According to PBEsol, MgO (Fm-3m) (uniaxial strain ε = +3% along [111]) (remark: without LO-TO splitting) has an ω_max(Γ) of 373 cm^-1. As measured, unstrained MgO (rocksalt, Fm-3m) has a highest zone-centre phonon of 396 cm⁻¹ (single crystal, 300 K, infrared spectroscopic ellipsometry).